crystal & symmetry & experiment & method & result \\
\hline
rocksalt argentous fluoride & Fm$\bar{3}$m, cubic & a = 4.94 Å (rock-salt) & HSE06 & unit cell dimension a 4.998 Å \\
claudetite I (arsenious oxide) & - & a = 4.546, b = 13.001 Å (X-ray diffraction, on the paper's own axes) & revTPSS & unit cell dimension a 4.551 Å; unit-cell parameter b 13.380 Å; c lattice constant 6.875 Å; unit-cell angle β 126.89 degrees \\